Calculated properties

| compound | symmetry | case | measured | functional | result |
|---|---|---|---|---|---|
| orthorhombic InNi2Sb | Pmn21 | - | - | DFT (PBEsol) | lattice constant a 3.843 Å; lattice constant b 6.098 Å; lattice constant c 5.478 Å; density 9.158 g/cm³; mean distance to the nearest neighbour 2.560 Å; shortest distance from Sb to its first shell of neighbours 2.511 Å |
| Na2BaNBr | P4/mmm | +3% biaxial strain in the (110) plane | - | DFT (PBEsol) | lattice constant a 4.830 Å; lattice constant c 5.550 Å; density 3.559 g/cm³; mean distance to the nearest neighbour 2.673 Å; shortest distance from Ba to its first shell of neighbours 2.775 Å; longest distance from Ba to its first shell of neighbours 2.775 Å |
| monoclinic MoNbScV | Pm | ε_[100] = +1.5%, uniaxial | - | DFT (PBE) | lattice constant a 2.869 Å; lattice constant b 4.414 Å; lattice constant c 5.505 Å; density 6.900 g/cm³; mean distance to the nearest neighbour 2.699 Å; shortest distance from Sc to its first shell of neighbours 2.781 Å |
| rhombohedral Na2O6TiW | R3 | under 6 GPa pressure | - | DFT (PBEsol) | lattice constant a 5.149 Å; lattice constant c 14.99 Å; density 5.407 g/cm³; mean distance to the nearest neighbour 1.925 Å; mean distance from the Na site to its 6 nearest neighbours 2.308 Å |
| orthorhombic Cs2Se2Te | Cmc21 | ε_[010] = -0.8%, uniaxial | - | DFT (PBE) | lattice constant a 8.224 Å; lattice constant b 11.78 Å; lattice constant c 8.476 Å; density 4.459 g/cm³; mean distance to the nearest neighbour 3.029 Å; shortest distance from Cs to its first shell of neighbours 3.667 Å |
| GeSi11 | Cm | - | - | DFT (PBE) | lattice constant a 12.87 Å; lattice constant b 3.882 Å; lattice constant c 10.98 Å; density 2.554 g/cm³; mean distance to the nearest neighbour 2.369 Å; β of the conventional cell 115.2 ° |
| alpha-manganese(II) sulfate | - | spin-unpolarized | MnSO4 (Cmcm): a = 5.267, b = 8.046, c = 6.848 Å (diffraction, on the paper's own axes); MnSO4 (α, Cmcm): density 3.46 g/cm³ (X-ray density, from lattice constants) | r2SCAN meta-GGA | lattice constant a 5.299 Å; lattice constant b 8.055 Å; lattice constant c 5.597 Å; density 4.198 g/cm³; mean distance to the nearest neighbour 1.564 Å |
| rhombohedral C4Ti3W | R-3m | - | - | DFT (PBEsol) | lattice constant a 3.040 Å; lattice constant c 29.92 Å; density 7.812 g/cm³; mean distance to the nearest neighbour 2.148 Å; shortest distance from W to its first shell of neighbours 2.156 Å; longest distance from W to its first shell of neighbours 2.156 Å |
| 19H-silicon carbide | - | - | a = 3.08, c = 47.85 Å (19H); SiC (hexagonal, P63mc): density 3.21 g/cm³ (293 K) | DFT (PBE) | lattice constant a 3.093 Å; lattice constant c 48.08 Å; density 3.175 g/cm³; mean distance to the nearest neighbour 1.894 Å; shortest distance from Si to another atom 1.893 Å |
| trigonal Bi2Cd2Te5 | P-3m1 | ε_[1-100] = +0.75%, uniaxial | - | rev-vdW-DF2 | lattice constant a 4.547 Å; lattice constant c 17.11 Å; density 6.984 g/cm³; mean distance to the nearest neighbour 2.984 Å; shortest distance from Cd to its first shell of neighbours 2.775 Å; longest distance from Cd to its first shell of neighbours 2.776 Å |
| monoclinic Mo4SSe3Te4 | Pm | ε_[010] = -0.8%, uniaxial | - | r2SCAN+rVV10 | lattice constant a 5.913 Å; lattice constant b 3.381 Å; lattice constant c 13.63 Å; density 7.088 g/cm³; mean distance to the nearest neighbour 2.568 Å; shortest distance from Se to its first shell of neighbours 2.539 Å |
| tetragonal N2TaV | P4/mmm | under 2.5 GPa pressure | - | DFT (PBEsol) | lattice constant a 3.007 Å; lattice constant c 4.240 Å; density 11.26 g/cm³; mean distance to the nearest neighbour 2.120 Å; shortest distance from Ta to its first shell of neighbours 2.120 Å; longest distance from Ta to its first shell of neighbours 2.126 Å |